{"formula": "wurtzite GaAs", "sg": "P63mc", "xc": "r2SCAN meta-GGA", "remark": "without LO-TO splitting", "highest zone-center phonon frequency [cm-1]": 266, "measured": "GaAs (P63mc): highest zone-centre phonon 267 cm⁻¹ (nanostructure, Raman scattering at room temperature)"}
{"formula": "PbCd4Se5", "sg": "I-4", "xc": "r2SCAN+SOC", "calculated band gap [eV]": 1.73}
{"formula": "NaPSe2", "sg": "R-3m", "xc": "DFT (PBEsol)", "remark": "doubtful", "lowest optical phonon at the zone centre (negative if imaginary) [cm⁻¹]": 93.59, "mean electronic relative permittivity": 17.16, "long-wavelength refractive index (mean over directions)": 4.142}
{"formula": "AlAsO4", "sg": "I-4", "case": "+3% biaxial strain in the (001) plane", "xc": "r2SCAN meta-GGA", "volume [Å³/atom]": 17.0, "measured": "unstrained AlAsO4 (P3121): volume 13.61 Å³/atom (173 K, diffraction)"}
{"formula": "wurtzite MgS", "sg": "P63mc", "case": "started as wurtzite", "xc": "WC", "remark": "doubtful: it includes the strain energy of another functional's geometry", "energy relative to the P42/mnm structure [meV/atom]": -41.59}
{"formula": "Ga5NP4", "sg": "R3m", "xc": "MVS", "remark": "doubtful: the gap is so narrow that the bands may be inverted", "mean electron effective mass [m_e]": 0.14}
{"formula": "paramontroseite VO2", "case": "(001) plane strained biaxially by +1%", "xc": "HSE06 hybrid DFT", "largest spin moment on one atom [μB]": 0.893, "energy relative to the unstrained cell [meV/atom]": 1.902, "mean in-plane stress, positive in tension [GPa]": 2.937}
{"formula": "AlMoPt6", "sg": "P4/mmm", "xc": "r2SCAN meta-GGA", "formation energy [eV/atom]": -0.46}